First-principles data

In the lab, FeTe (P4/nmm) shows an ordered moment of 2 μB (for Fe). GGA-PBE predicts that hexagonal iron monotelluride (P6₃/mmc) has a density of states within about 0.2 eV of the Fermi energy of 1.002 states/eV per atom, an average electron speed at the Fermi level of 2.715 10⁵ m/s, a degree of spin polarisation around E_F of -34.03 % and a highest spin moment of any atom of 1.935 Bohr magnetons. GGA-PBEsol predicts that Na₂CuF₄ (P2₁/c) ((100) biaxial strain, ε = +0.75%) (remark: doubtful) has a hole effective mass (harmonic mean over directions) of 7.779 m_e. r²SCAN+rVV10 predicts that YSc₂In₂N₅ (I4mm) has a calculated band-gap energy of 1.04 eV. HSE06@PBE gives InGa2P3 (P3m1) (-2.4% biaxial strain in the (11-20) plane) a calculated band-gap energy of 1.63 eV. GGA-PBE gives In₂Ga₃P₅ (R3m) an average electron effective mass of 0.09 m_e. rev-vdW-DF2 predicts that Si2CSn (R3m) (at 4 GPa) has a unit-cell parameter a of 3.050 Å, a c-axis lattice parameter of 24.00 Å, a crystal density of 4.815 g/cm³, a mean nearest-neighbor separation of 2.085 Å, a minimum first-shell coordination distance d_min of Si of 1.865 Å and a maximum first-shell Si–neighbour separation r_max of 1.905 Å. Experimentally, unstrained ZnSe (zincblende, F-43m) has a density of 5.27 g/cm³. GGA-PBEsol predicts that zinc(II) selenide (R3m) ((0001) biaxial strain, ε = +1.5%) has a unit-cell parameter a of 4.044 Å, a c-axis lattice parameter of 58.12 Å, a crystal density of 5.240 g/cm³, a mean nearest-neighbor separation of 2.447 Å, a minimum first-shell coordination distance d_min of Se of 2.444 Å and a maximum first-shell Se–neighbour separation r_max of 2.464 Å. vdW-DF-cx gives AgCo (P3m1) a magnetic moment of 0.82 μB per atom. Experiment gives InGaO3 (P63/mmc) a volume of 11.42 Å³/atom (diffraction). GGA-PBE predicts that InGaO₃ (Cm) has a V/N of 12.7 A^3/atom. GGA-PBE predicts that Na₂TiMoO₆ (Pmm2) has an E_f of -2.29 eV atom⁻¹. GGA-PBE predicts that KPd2O3 (R-3m) (+1% biaxial strain in the (0001) plane, other dimensions held) has an elastic strain energy of 1.680 meV/atom and an average in-plane stress (tensile positive) of 1.676 GPa. GGA-PBEsol predicts that wurtzite cadmium(II) sulfide ((0001) biaxial strain, ε = +2%) has an ε_⊥ (normal to the (0001) plane) of -1.932 %. GGA-PBEsol predicts that AuAg₂Sb (P-6m2) (remark: doubtful) has an average electron speed at the Fermi level of 9.669 10⁵ m/s. GGA-PBE predicts that Hf₄NbTa₅Si₆ (P3) (remark: doubtful: the average over energy may be far from the value at the Fermi level itself, and can even change the other way) has a density of states within about 0.4 eV of the Fermi energy of 0.666 states/eV per atom. GGA-PBE gives AgBeP (P4/nmm) a V/N of 14.6 A^3/atom. GGA-PBE predicts that LaYOsMg (F-43m) has an E_f of 0.05 eV atom⁻¹.